Compound	Space group	System	Method	Remark	Result	measured
Cs2CaZn2S4	C2/m	+2% uniaxial strain along [010], other dimensions held	DFT (r2SCAN)	doubtful	hole mass (harmonic mean over directions) 1.013 m_e	-
TaPd2Au	I4/mmm	-	DFT (LDA)	-	density of states within about 0.2 eV of the Fermi level 0.608 states/eV per atom; mean Fermi velocity 3.475 10⁵ m/s	-
rock-salt CsF	-	-	DFT (r2SCAN)	-	volume 27 Å³/atom	volume 27.11 Å³/atom (diffraction)
Sc2AlCo3	R-3m	-	DFT-PBEsol	-	volume 14 Å³/atom	-
Ag3NbSeTe3	Ima2	Cm order with 42% unlike pairs	MACE-MPA-0 (machine-learned potential)	-	formation energy -0.3 eV/atom	-
NbSSe	R3m	-	rVV10	-	volume 21 Å³/atom	-
Sn2SiSe3S	Cm	Cm order with 39% unlike pairs	DFT (r2SCAN)	-	volume 31 Å³/atom	-
NbTi2Si2C5	P3m1	-	DFT (r2SCAN)	-	formation energy -0.2 eV/atom	-
Ti2Co3Si	P6_3/mmc	-	hybrid DFT (HSE06)	-	theoretical band gap 0.0 eV	-
C15b CaMgNi4	-	-	DFT-PBEsol	-	density of states within about 0.2 eV of the Fermi level 1.078 states/eV per atom	-
LaIr2GaSi	I4mm	-	AM05	-	volume 18 Å³/atom	-
TiSnSSe3	Cm	-	r2SCAN+rVV10	-	density of states within about 0.2 eV of the Fermi level 0.220 states/eV per atom	-
In2Ga3P4Sb	Cm	-	hybrid DFT (HSE06)	-	theoretical smallest direct gap 1.409 eV	-
Ti2Sn	P6_3/mmc	-	MS1	-	volume 18 Å³/atom	volume 17.81 Å³/atom (diffraction)
Ag3In4	R-3m	-	PET-OMAD-S (machine-learned potential)	-	bulk modulus 61 GPa	-
TiBi	Pm-3m	-	PBEsol+DMFT	-	largest lasting moment of a d shell in the paramagnet 0.478 μB; largest instantaneous moment of a d shell 1.763 μB; mass enhancement of the quasiparticles 1.387	-